## chalcopyrite CuBSe2
DFT (PBEsol) results
cell volume per atom: 16.5 Å³ per atom

## Co3Ga (P6_3/mmc)
DFT (r2SCAN) results
cell volume per atom: 11.4 Å³ per atom

## Lu2Cu(SO4)2(TeO3)2 (P-1)
r²SCAN+rVV10 results
cell volume per atom: 13.7 Å³ per atom
experimental value: volume = 13.99 Å³/atom (298 K, diffraction)

## D022 TaPd3
DFT (r2SCAN) results
cell volume per atom: 15.2 Å³ per atom
experimental value: volume = 15.01 Å³/atom (diffraction)

## ZrFe4Si2 (Pnnm)
DFT (r2SCAN) results
cell volume per atom: 13.4 Å³ per atom

## Cu2CdGeTe2Se2 (C2)
DFT (r2SCAN) results
cell volume per atom: 25.8 Å³ per atom

## MgSn2O5 (Cmcm)
DFT (r2SCAN) results
cell volume per atom: 13.0 Å³ per atom

## Tl3PmS3 (P21/m)
r²SCAN+rVV10 results
cell volume per atom: 29.6 Å³ per atom

## HfV2O6 (Pbcn)
HSEsol results
cell volume per atom: 9.9 Å³ per atom

## LiWRu2 (Fm-3m)
DFT (r2SCAN) results
cell volume per atom: 13.5 Å³ per atom

## YGa2 (P6/mmm)
DFT (r2SCAN) results
cell volume per atom: 20.8 Å³ per atom
experimental value: volume = 21.10 Å³/atom (diffraction)

## ScCu4In (F-43m)
DFT (r2SCAN) results
cell volume per atom: 14.4 Å³ per atom